Calculated properties

r²SCAN predicts that Al₂GeN₄Zn [I4̄] has a crystallographic density D_x of 4.75 g/cm³, a decomposition energy ΔE_d (compound minus competing phases) of 22 meV atom⁻¹ and a cohesive energy of 4.92 eV atom⁻¹. r2SCAN+rVV10 predicts that CdSTe₄Zn₄ [Imm2] has a crystallographic density D_x of 5.56 g/cm³, a decomposition energy ΔE_d (compound minus competing phases) of 28 meV atom⁻¹ and a cohesive energy of 2.71 eV atom⁻¹. r²SCAN gives K₂OS₄Zn₂Zr [C2/m] a crystallographic density D_x of 3.50 g/cm³ and a cohesive energy of 4.03 eV atom⁻¹. r²SCAN predicts that CaH₈Mg₃Ni₂ [C2/c] has a crystallographic density D_x of 2.76 g/cm³, a decomposition energy ΔE_d (compound minus competing phases) of 37 meV atom⁻¹ and a cohesive energy of 2.86 eV atom⁻¹. r2SCAN+D4 predicts that As₃O₁₅Ta₂V [P1̄] has a crystallographic density D_x of 5.85 g/cm³ and a decomposition energy ΔE_d (compound minus competing phases) of 10 meV atom⁻¹. r2SCAN+rVV10 gives Cu₂RbSe₄Ta [I4̄m2] a crystallographic density D_x of 5.11 g/cm³, a decomposition energy ΔE_d (compound minus competing phases) of 39 meV atom⁻¹ and a cohesive energy of 4.35 eV atom⁻¹. optB86b-vdW gives Se₂Ta₅ [I4/mmm] a crystallographic density D_x of 13.43 g/cm³, a decomposition energy ΔE_d (compound minus competing phases) of 3 meV atom⁻¹ and a N(E_F) of 0.64 per eV per atom. When N4Zr3 (phase not stated) is measured, the density is 5.9 g/cm³. r²SCAN gives N₄Zr₃ [I4₁32] a crystallographic density D_x of 5.74 g/cm³, a decomposition energy ΔE_d (compound minus competing phases) of 91 meV atom⁻¹ and a cohesive energy of 6.88 eV atom⁻¹. r²SCAN gives GaPaSe₄ [I4₁/a] a crystallographic density D_x of 6.93 g/cm³ and a cohesive energy of 4.32 eV atom⁻¹. r²SCAN gives Mo₃ReSi₈ [P3₂21] a crystallographic density D_x of 7.30 g/cm³, a decomposition energy ΔE_d (compound minus competing phases) of 110 meV atom⁻¹, a cohesive energy of 5.49 eV atom⁻¹ and a N(E_F) of 0.53 per eV per atom. r²SCAN predicts that CaGd₃N₈Tb₄ [R3̄m] has a crystallographic density D_x of 8.63 g/cm³, a decomposition energy ΔE_d (compound minus competing phases) of 30 meV atom⁻¹ and a N(E_F) of 0.32 per eV per atom. r2SCAN+rVV10 gives Ru₂SnZn [P6₃/mmc] a crystallographic density D_x of 9.92 g/cm³, a decomposition energy ΔE_d (compound minus competing phases) of 193 meV atom⁻¹, a cohesive energy of 4.58 eV atom⁻¹ and a N(E_F) of 0.75 per eV per atom. r²SCAN gives Fe₂HfTi [P4/mmm] a crystallographic density D_x of 10.02 g/cm³, a decomposition energy ΔE_d (compound minus competing phases) of 79 meV atom⁻¹, a cohesive energy of 5.23 eV atom⁻¹ and a N(E_F) of 0.18 per eV per atom. r2SCAN+rVV10 gives CsN₆Zr₅ [P3̄m1] a crystallographic density D_x of 6.80 g/cm³, a decomposition energy ΔE_d (compound minus competing phases) of 22 meV atom⁻¹, a cohesive energy of 6.71 eV atom⁻¹ and a N(E_F) of 0.24 per eV per atom. In the lab, AlN (P63mc) shows a cohesive energy of 5.85 eV per atom (with the zero-point energy taken out). In the lab, AlN (hexagonal, P63mc) shows a density of 3.2 g/cm³. r²SCAN predicts that AlN [P4₂/mnm] has a crystallographic density D_x of 3.14 g/cm³, a decomposition energy ΔE_d (compound minus competing phases) of 33 meV atom⁻¹ and a cohesive energy of 5.79 eV atom⁻¹. r²SCAN gives AsIr₄Mn₅Na [P4/nmm] a crystallographic density D_x of 11.42 g/cm³, a decomposition energy ΔE_d (compound minus competing phases) of 26 meV atom⁻¹, a cohesive energy of 4.92 eV atom⁻¹ and a N(E_F) of 0.40 per eV per atom. r²SCAN predicts that ThCr2Si2-type Pd₂Sb₂Sr has a crystallographic density D_x of 7.59 g/cm³, a decomposition energy ΔE_d (compound minus competing phases) of 12 meV atom⁻¹, a cohesive energy of 3.83 eV atom⁻¹ and a N(E_F) of 0.36 per eV per atom. r2SCAN+rVV10 predicts that Sc2Zr3S9 [R-3m] has a crystallographic density D_x of 3.46 g/cm³, a decomposition energy ΔE_d (compound minus competing phases) of 24 meV atom⁻¹ and a cohesive energy of 5.77 eV atom⁻¹. r²SCAN predicts that Zn₃C₄H₄Cl₆ [P1̄] has a crystallographic density D_x of 2.60 g/cm³ and a cohesive energy of 3.83 eV atom⁻¹. r2SCAN+rVV10 predicts that Ga₃Na₃Se₈Si [P4/nbm] has a crystallographic density D_x of 4.15 g/cm³ and a cohesive energy of 3.51 eV atom⁻¹. r2SCAN+U predicts that Ni₂₄O₃₀RuZn₅ [C2/m] has a crystallographic density D_x of 6.90 g/cm³. r²SCAN predicts that MnN₂Ti [P4/mmm] has a crystallographic density D_x of 5.76 g/cm³, a decomposition energy ΔE_d (compound minus competing phases) of 18 meV atom⁻¹, a cohesive energy of 5.62 eV atom⁻¹ and a N(E_F) of 0.30 per eV per atom. r2SCAN+rVV10 predicts that Ge₂N₂O [Imm2] has a crystallographic density D_x of 4.63 g/cm³, a decomposition energy ΔE_d (compound minus competing phases) of 54 meV atom⁻¹ and a cohesive energy of 4.79 eV atom⁻¹. r²SCAN predicts that NbNi₃SiZr [R3m] has a crystallographic density D_x of 7.98 g/cm³, a decomposition energy ΔE_d (compound minus competing phases) of 84 meV atom⁻¹, a cohesive energy of 5.66 eV atom⁻¹ and a N(E_F) of 0.86 per eV per atom. r2SCAN+U gives FeZrF6 [Immm] a crystallographic density D_x of 3.20 g/cm³ and a decomposition energy ΔE_d (compound minus competing phases) of 22 meV atom⁻¹. In experiments on Cs2O (R-3m), the density is 4.65 g/cm³ (hexagonal, 298 K) and the cohesive energy is 2.4995 eV per atom (hexagonal, 0 K). r2SCAN+rVV10 gives anti-CdCl2-type Cs2O [R-3m] a crystallographic density D_x of 4.89 g/cm³, a decomposition energy ΔE_d (compound minus competing phases) of -151 meV atom⁻¹ and a cohesive energy of 2.66 eV atom⁻¹. r2SCAN+rVV10 gives perovskite CsCaH3 [Pm-3m] a crystallographic density D_x of 3.06 g/cm³, a decomposition energy ΔE_d (compound minus competing phases) of 5 meV atom⁻¹ and a cohesive energy of 2.54 eV atom⁻¹. SCAN predicts that Hg₂O₇Pt₂ [Fd3̄m] has a crystallographic density D_x of 11.43 g/cm³ and a N(E_F) of 0.53 per eV per atom. r2SCAN+rVV10 predicts that Ba₆CsO₁₈Ru₄Ti [P3m1] has a crystallographic density D_x of 6.29 g/cm³ and a cohesive energy of 5.59 eV atom⁻¹. DFT-LDA predicts that Ag₅La [P6/mmm] has a crystallographic density D_x of 9.52 g/cm³ and a N(E_F) of 0.51 per eV per atom. r²SCAN gives LaTa2N4 [Cmcm] a crystallographic density D_x of 10.63 g/cm³, a decomposition energy ΔE_d (compound minus competing phases) of 2 meV atom⁻¹, a cohesive energy of 7.02 eV atom⁻¹ and a N(E_F) of 0.18 per eV per atom. r2SCAN+rVV10 gives BiO₄Y [P2/c] a crystallographic density D_x of 7.71 g/cm³, a decomposition energy ΔE_d (compound minus competing phases) of -17 meV atom⁻¹ and a cohesive energy of 5.33 eV atom⁻¹.